{"formula": "cubic Laves phase Ir2Y", "xc": "revPBE+D3", "cell length a [Å]": 7.483, "expt.": "a = 7.524 Å (C15 Cu2Mg type)"}
{"formula": "Ag2PdO2", "sg": "Immm", "xc": "optB86b-vdW", "cell length a [Å]": 3.005, "b [Å]": 4.553, "unit cell dimension c [Å]": 9.968, "expt.": "a = 3.008 Å (X-ray powder diffraction, on the paper's own axes)"}